RbH2I (Pmmn)
functional: SCAN+rVV10
remark: doubtful
orientationally averaged effective hole mass (harmonic average): 1.811 mₑ

SrW2Si2C (P4/mmm)
functional: LAK
volume per atom: 16.8 A^3/atom

Ca2CdSeO6 (R-3)
functional: DFT-PBEsol
static dielectric constant ε0: 19.1

RuCuZn (P4/nmm)
functional: MS-B86bl
volume per atom: 12.9 A^3/atom

La2TaNb3Au4 (C222)
functional: HSEsol+SOC
theoretical band-gap energy: 0.00 eV

Y2AlSi2 (Immm)
functional: DFT-r2SCAN
ρ: 4.255 g/cm^3
average nearest-neighbor distance: 2.686 Å
unit cell dimension a: 4.077 Å
cell length b: 5.710 Å
c-axis length: 8.750 Å
lab value: a = 4.05, b = 5.748, c = 8.663 Å (diffraction, on the paper's own axes)

CaAlNbIr2 (I-4m2)
functional: DFT-r2SCAN
ρ0λ along c: 12.98 10⁻¹⁶ Ω m²

In2SnPb (I-4m2), uniaxial [010] strain of +2%
functional: DFT-HSE06
DOS within ~0.2 eV of EF: 0.471 states/eV per atom
uniaxial stress (tension positive): 0.173 GPa

GaAlAsSb (Pmm2), -1.5% biaxial strain in the (001) plane
functional: DFT-HSE06
theoretical direct gap Eg,dir: 1.037 eV

Pb2Si3C3 (Pm)
functional: r2SCAN+SOC
volume per atom: 16.5 A^3/atom

NaLi2SbBr6 (R-3)
functional: DFT-r2SCAN
remark: without LO-TO splitting
highest-frequency Γ mode without LO–TO splitting: 262 cm-1

BaCaOS (P6_3mc)
functional: PBEsol+U
Hill shear modulus: 19.05 GPa
isotropic Young's modulus in the Voigt–Reuss–Hill (VRH) scheme: 50.99 GPa
C11: 77.35 GPa
C12: 41.08 GPa
C13: 43.08 GPa

MoB (I4_1/amd), biaxially strained by -0.8% in the (100) plane
functional: DFT-PBEsol
remark: without LO-TO splitting
highest-frequency Γ mode without LO–TO splitting: 692 cm-1

Zn3Al2S5Se (R3), biaxially strained by -1.5% in the (0001) plane
functional: DFT-PBEsol
remark: without LO-TO splitting
highest-frequency Γ mode without LO–TO splitting: 434 cm-1

Ba2CuAuO4 (P4/mmm), -1% biaxial strain in the (100) plane
functional: DFT-HSE06
DOS within ~0.2 eV of EF: 0.203 states/eV per atom
largest local magnetic moment (spin contribution): 0.618 μB
energy relative to the unstrained structure: -7.993 meV atom⁻¹
mean biaxial stress (tension positive): -1.734 GPa

Cs2LaBiS4 (P2/m)
functional: DFT-r2SCAN
formation energy per atom: -1.56 eV per atom